DFT results

compound; symmetry; system; functional; remark; mean atomic volume [Å3/atom]; expt.
triclinic Mg4Cd2TeSe5; P1, no. 1; -; GGA-PBEsol; -; 27.8; -
reidite-type HfSiO4; -; -; r²SCAN; -; 9.7; HfSiO4 (I41/amd): volume 10.73 Å³/atom (diffraction)
T′-La2CuO4; I4/mmm; -0.75% biaxial strain in the (100) plane; r²SCAN; -; 14.2; unstrained La2CuO4 (Cmce): volume 13.58 Å³/atom (diffraction)
tetragonal Cu2SiO4; I-42d, no. 122; (001) plane strained biaxially by -0.8%; HSE03; -; 11.3; -
SrCaNBr; P2/m; -; rev-vdW-DF2; -; 22.8; -
cubic MgYAgCu; F-43m, no. 216; -; LAK; -; 20.8; -
orthorhombic B4P2AsSb; Amm2, no. 38; external pressure of 2.5 GPa; AM05; -; 13.3; -
orthorhombic PbHfO3; Ima2, no. 46; -; GGA-PBEsol; -; 15.0; PbHfO3 (Pbam): volume 14.10 Å³/atom (100 K, diffraction)
rhombohedral Hg7S2Se2Te3; R3m, no. 160; -; Stillinger-Weber (force field); -; 29.4; -
cubic CdSe; F-43m, no. 216; -1.5% axial strain in the [111] direction; Stillinger-Weber (force field); -; 27.5; unstrained CdSe (P63mc): volume 28.05 Å³/atom (diffraction)
trigonal Eu3Mg2Cu2P4; P-3m1, no. 164; -; MACE-MPA-0 (machine-learned potential); -; 20.6; -
In2Al3PAs4; I-4m2; at 4 GPa; r²SCAN; -; 23.2; -
tetragonal FeIr4; I4/m, no. 87; -; SOGGA; not the ground state; 13.4; -
orthorhombic HgBe3STe3; Amm2, no. 38; -; r²SCAN; -; 23.4; -
MgZn4O5; R-3m; -; GGA-PBEsol; -; 9.6; -
rhombohedral CdZn4SSe4; R3m, no. 160; -; MACE-MPA-0 (machine-learned potential); -; 24.2; -
tetragonal Mg6In2N; P4/mmm, no. 123; -; LDA; -; 18.2; -
Ag2PbCdCl6; R3; -; HSE; -; 26.6; -
cubic Fr2TiCl6; Fm-3m, no. 225; -; r²SCAN; -; 32.3; -
tetragonal CaCuGeSi2; I4mm, no. 107; -; optB88-vdW; -; 18.1; -
Rh3CuAl4; P4/mmm; -; HSE; -; 13.1; -
cubic Na3Sb; Fm-3m, no. 225; (001) plane strained biaxially by +0.75%; PET-MAD-S 1.6 (machine-learned potential); -; 25.8; unstrained Na3Sb (P63/mmc): volume 29.48 Å³/atom (diffraction)
monoclinic Ag2Sc2SSe3; C2, no. 5; -; HISS; -; 26.9; -
orthorhombic TaZr2Ge6; C222, no. 21; -; vdW-DF3-opt1; -; 17.1; -